| formula | space group | system | method | remark | result | experiment |
|---|---|---|---|---|---|---|
| Ni2Cu2In5Bi | P3m1 | on the lattice of Ni2Ag2In5Bi | r²SCAN | - | density of states within about 0.2 eV of the Fermi level 0.458 states/eV per atom | - |
| KGaGeO4 | I-4 | -2% uniaxial strain along [110] | GGA-PBEsol | - | electron effective mass 0.52 m_e | - |
| MnCoPt6 | P4mm | - | GGA-PBEsol | - | density of states within about 0.4 eV of the Fermi level 1.119 states/eV per atom; largest spin moment on one atom 3.720 μB | - |
| NaGaCr2O8 | C2/m | +3.6% biaxial strain in the (100) plane | GGA-PBEsol | doubtful | hole mass (harmonic mean over directions) 2.103 m_e | - |
| AgFeClBr3 | P1 | - | MACE-MPA-0 (machine-learned potential) | - | volume 34.9 Å³/atom | - |
| Na3TaF8 (sodium octafluorotantalate) | C2/c | at 8 GPa | DFT-LDA | - | volume 10.4 Å³/atom | Na3TaF8 (C2/c) at ambient pressure: volume = 12.42 Å³/atom (diffraction) |
| Y5PAs4 | Immm | - | GGA-PBEsol | - | density of states within about 0.2 eV of the Fermi level 0.116 states/eV per atom | - |
| CuZnGaO3 | P3m1 | - | rev-vdW-DF2 | - | calculated band gap 0.00 eV | - |
| Li3Bi (lithium bismuthide) | P63/mmc | - | r²SCAN | - | volume 20.8 Å³/atom | - |
| C10H14O4Pt | P-1 | at 1.5 GPa | HSE06+D3 | - | electron effective mass 2.35 m_e | - |
| Y2CuO4 | I4/mmm | - | r²SCAN | - | density of states within about 0.2 eV of the Fermi level 0.095 states/eV per atom | - |
| LaCuAl4Ge2 | R-3m | - | r²SCAN | - | density of states within about 0.2 eV of the Fermi level 0.178 states/eV per atom; shear modulus (Hill average) 59.35 GPa; Young's modulus (Hill average) 144.9 GPa; elastic constant C11 171.5 GPa; elastic constant C12 44.36 GPa; elastic constant C13 44.58 GPa | - |
| MoPd2 | Cmcm | - | r²SCAN | - | density of states within about 0.2 eV of the Fermi level 0.522 states/eV per atom | - |
| TiCuB | P-3m1 | - | LAK | - | density of states within about 0.2 eV of the Fermi level 0.430 states/eV per atom | - |
| C10H12P2O4 | P-1 | at 2 GPa | rVV10 | - | calculated band gap 3.25 eV | - |
| Ca2Zn4S5Te | P3 | - | EV93 | - | calculated band gap 2.45 eV | - |
| Ta2IrAl3 | P63/mmc | - | mBEEF | - | formation energy -0.62 eV/atom | - |
| Cd3LaZr2 | P4/mmm | - | GGA-PBEsol | without LO-TO splitting | highest zone-center phonon 166 cm-1 | - |
| Ag2Au6GaSb | C2 | - | HISS | - | volume 18.1 Å³/atom | - |
| W2HfS5Te | Cm | - | PET-MAD-S 1.6+D3(BJ) (machine-learned potential) | - | lowest optical phonon at the zone centre (negative if imaginary) 69.72 cm⁻¹ | - |
| Sc2FeAlC | P4/mmm | - | HSE | - | elastic constant C33 383.6 GPa; elastic constant C44 96.32 GPa; Poisson's ratio (Hill average) 0.226; longitudinal speed of sound in a polycrystal 7.969 km/s; transverse speed of sound in a polycrystal 4.741 km/s; elastic Debye temperature 636.1 K | - |
| NaAs3O4I2 | Amm2 | - | TASK | - | electron effective mass 0.37 m_e | - |
| HgCoC4N4Se4 | I-4 | +1.6% biaxial strain in the (001) plane | r²SCAN | doubtful: it relaxed to a cell whose proportions differ from the given one's by over 8% | hole mass (harmonic mean over directions) 2.509 m_e; largest spin moment on one atom 2.484 μB; energy relative to the unstrained cell 0.616 meV/atom; mean in-plane stress, positive in tension 0.278 GPa | - |
| K2HgSiTe4 | I-42m | +1.5% uniaxial strain along [001] | mBJ | - | calculated band gap 1.40 eV | - |